Crystal & Symmetry & System & experiment & Theory & Remark & ω$_{max}$(Γ) [cm-1] \\
\hline
tetragonal Nb$_8$Ag & I4/mmm & biaxially strained by +1% in the (001) plane & - & DFT (PBEsol) & without LO-TO splitting & 222 \\
Si & C2/m & - & Si (diamond cubic, Fd-3m): highest zone-centre phonon = 520 cm⁻¹ (single crystal, micro-Raman) & DFT (PBEsol) & without LO-TO splitting & 532 \\
tetragonal VRh$_2$Ga & P4/mmm & - & - & DFT (PBEsol) & without LO-TO splitting & 298 \\
triclinic PdPtSn$_2$S$_8$ & P$\bar{1}$ & biaxially strained by +1.2% in the (100) plane & - & HSE06+D3(BJ) & without LO-TO splitting & 357 \\
tetragonal CaLa$_2$InN & P4/mmm & - & - & PET-OMat-S (machine-learned potential) & without LO-TO splitting & 265 \\
monoclinic Sr$_6$SeTe$_5$ & C2/m & - & - & r2SCAN meta-GGA & without LO-TO splitting & 152 \\
tetragonal B$_3$N$_2$As & I$\bar{4}$m2 & at 2.5 gigapascals & - & r2SCAN meta-GGA & without LO-TO splitting & 1017 \\
orthorhombic PtNO$_2$F$_6$ & Cmmm & at 1 gigapascals & - & r2SCAN+D3(BJ) & without LO-TO splitting & 2448 \\